Task: estimate the r2SCAN meta-GGA result for RbNaSn2Cl6 (R3, no. 146).
Answer: computed min. direct gap 3.615 eV

Task: estimate the rVV10 result for SnWSSe3 (P3m1, no. 156).
Answer: formation enthalpy -0.22 eV/atom

Q: What does r2SCAN meta-GGA give for Sr2STe (P4/nmm, no. 129) (remark: without LO-TO splitting)?
A: The highest optical phonon frequency at Γ is 271 cm⁻¹.

Q: What does r2SCAN meta-GGA give for Hf2TiC3 (I4/mmm) (on the lattice of Hf2ZrC3)?
A: The mean nearest-neighbour distance is 2.277 angstrom and the ⟨d_NN⟩ (Ti site, 6-fold coordination) is 2.312 angstrom.

Q: What does r2SCAN meta-GGA give for CuZnInSe3 (Cm)?
A: The computed min. direct gap is 0.197 eV.

Q: What does r2SCAN meta-GGA give for Ti4GePN2 (P-6m2, no. 187) (fixed V4GePN2 cell)?
A: The density of states within about 0.2 eV of the Fermi energy is 0.392 states/eV per atom.

Q: What does r²SCAN+rVV10 give for NaInBr4 (I-4)?
A: The V/N is 36.0 Å3/atom.
When NaInBr4 (P212121) is measured, the volume is 32.80 Å³/atom (diffraction).

Task: estimate the r2SCAN meta-GGA result for Sc3MoRu4 (P4/mmm, no. 123).
Answer: formation enthalpy -0.46 eV/atom

Q: What does GGA-PBEsol give for Fe3Pb (P6_3/mmc, no. 194)?
A: The density of states within about 0.2 eV of the Fermi energy is 0.586 states/eV per atom, the spin polarization around the Fermi energy is 17.67 % and the largest on-site spin moment is 2.400 Bohr magnetons.

Q: What does MACE-MPA-0 (machine-learned potential) give for TaNbCo6 (P4/mmm, no. 123)?
A: The shear modulus (VRH average) is 113.6 GPa, the polycrystalline Young's modulus (Hill) is 294.0 GPa, the elastic modulus C11 is 337.1 GPa, the elastic modulus C12 is 185.0 GPa, the elastic modulus C13 is 186.6 GPa and the elastic modulus C33 is 349.0 GPa.

Q: What does PET-OMat-S (machine-learned potential) give for La4N2S2Se (C2/m, no. 12)?
A: The formation enthalpy is -1.93 eV/atom.

Task: estimate the SevenNet-l3i5 (machine-learned potential) result for ZrTiV2N4 (Pmmm, no. 47).
Answer: formation enthalpy -1.29 eV/atom

Task: estimate the OFR2 result for Y2CuPt (Fm-3m).
Answer: V/N 20.4 Å3/atom

Q: What does PBEsol+D3 give for SeICl (P1, no. 1) (remark: without LO-TO splitting)?
A: The highest optical phonon frequency at Γ is 325 cm⁻¹.

Q: What does HSE06 hybrid DFT give for AgSbSe2 (Pnma) (on the lattice of AgSbS2)?
A: The computed min. direct gap is 1.688 eV.

Task: estimate the WC result for K2SBr6 (Fm-3m).
Answer: electron band mass 0.29 m₀